[r²SCAN] MnPtGe in P-62m, #189: cell volume per atom = 15.6 A^3/atom
[r²SCAN] PdHf24Ti7O64 in Cm, #8: cell volume per atom = 10.9 A^3/atom
[r²SCAN] Tm3B5O12 in Pmna, #53: cell volume per atom = 9.0 A^3/atom
[r²SCAN] La2SiO5 in C2/c: cell volume per atom = 15.4 A^3/atom
[r²SCAN] CsBe2ScAl6V2O18 in R-3m: cell volume per atom = 11.7 A^3/atom
[r2SCAN+rVV10] perovskite RbCaH3: cell volume per atom = 18.1 A^3/atom; vs measured: volume = 18.80 Å³/atom (diffraction)
[vdW-DF3-opt2] WMoS4 in Pm, #6: cell volume per atom = 17.8 A^3/atom
[HSE06] ErCuO2 in R-3m: cell volume per atom = 14.9 A^3/atom
[r²SCAN] Al2Si2B2O5N2(PO4)(OH) in P1, #1: cell volume per atom = 11.4 A^3/atom
[r²SCAN] tetragonal double perovskite Ba2YTaO6: cell volume per atom = 15.1 A^3/atom
[HSE06] CuCo7As16O48 in C2/m: cell volume per atom = 9.9 A^3/atom
[r²SCAN] YThCo10 in Cmmm, #65: cell volume per atom = 14.1 A^3/atom
[r²SCAN] BiBO3 in P6_3, #173: cell volume per atom = 13.2 A^3/atom; vs measured: BiBO3 (P21/c): volume = 13.07 Å³/atom (diffraction)
[r2SCAN+rVV10] Li2PbTeO6 in Pnn2, #34: cell volume per atom = 11.4 A^3/atom
[r2SCAN+rVV10] Hg9Cd9Zn2Te4S16 in P-4, #81: cell volume per atom = 26.2 A^3/atom
[r²SCAN] NaLi2In3Rh4F24 in R-3, #148: cell volume per atom = 12.5 A^3/atom